Calculated properties

formula  symmetry  method  result  experiment
Cd3SiO5  P42/mcm  DFT-HSE06  calculated lowest direct bandgap 2.38 eV  -
HfAs2O7  Pa-3  DFT-HSE06  calculated lowest direct bandgap 6.02 eV; calculated E_g^SOC 5.98 eV  -
MgSO3  R-3  DFT-HSE06  calculated lowest direct bandgap 6.47 eV  -
CsSeH  Pnna  DFT-HSE06  calculated lowest direct bandgap 3.88 eV; calculated E_g^SOC 3.86 eV; density 3.98 g/cm^3; decomposition energy ΔE_d (compound minus competing phases) -75 meV atom⁻¹  -
BiRhS  P213  DFT-HSE06  calculated lowest direct bandgap 1.32 eV; calculated E_g^SOC 0.75 eV  -
NaBiTeS  P21/m  DFT-HSE06  calculated lowest direct bandgap 2.00 eV; calculated E_g^SOC 0.91 eV  -
AlSiS3  R-3  DFT-HSE06  calculated lowest direct bandgap 3.45 eV  -
GaO(OH)  P63mc  DFT-HSE06  calculated lowest direct bandgap 5.45 eV  GaO(OH) (Pnma): band gap = 4.9 eV (nanostructure, UV-vis absorption)
Zr3Ni3As4  I-43d  DFT-HSE06  calculated lowest direct bandgap 1.28 eV  -
half-Heusler HfPdSn  F-43m  DFT-HSE06  calculated lowest direct bandgap 1.77 eV; calculated E_g^SOC 0.58 eV  -
Sc3InO6  R3  DFT-HSE06  calculated lowest direct bandgap 5.67 eV  -
BaAgScTe3  Cmcm  DFT-HSE06  calculated lowest direct bandgap 1.37 eV; calculated E_g^SOC 0.79 eV  -
BeAs2O6  P42/mnm  DFT-HSE06  calculated lowest direct bandgap 3.52 eV; calculated E_g^SOC 3.52 eV  -
SnGe8  P-3  DFT-HSE06  calculated lowest direct bandgap 0.43 eV; calculated E_g^SOC 0.31 eV  -
Sn2Nb2O7  P1  DFT-HSE06  calculated lowest direct bandgap 2.06 eV  -
K3NaFe2O8  C2/c  DFT-HSE06  calculated lowest direct bandgap 3.45 eV  -
K2Ba5F12  P1  DFT-HSE06  calculated lowest direct bandgap 7.90 eV  -
CsSnP3  R-3m  DFT-HSE06  calculated lowest direct bandgap 1.92 eV; calculated E_g^SOC 1.89 eV  -
BeWO4  Pm-3n  DFT-HSE06  calculated lowest direct bandgap 6.30 eV; calculated E_g^SOC 6.26 eV; density 3.06 g/cm^3; decomposition energy ΔE_d (compound minus competing phases) 12 meV atom⁻¹  -
BeGeN2  Pna21  DFT-r2SCAN  calculated lowest direct bandgap 4.14 eV  BeGeN2 (Pmc21): band gap = 4.9 eV (powder, diffuse reflectance)
CuReO4  P3121  DFT-HSE06  calculated lowest direct bandgap 2.71 eV  -
MgS2  Pa-3  DFT-HSE06  calculated lowest direct bandgap 3.82 eV; density 2.59 g/cm^3; decomposition energy ΔE_d (compound minus competing phases) 8 meV atom⁻¹  -
zinc blende CdSe  F-43m  DFT-HSE06  calculated lowest direct bandgap 1.52 eV; calculated E_g^SOC 1.39 eV  band gap = 1.7 eV (sphalerite, 300 K, direct)
BiAuS2  Pnma  HSE06+D3  calculated lowest direct bandgap 1.73 eV; density 8.26 g/cm^3; decomposition energy ΔE_d (compound minus competing phases) 85 meV atom⁻¹  -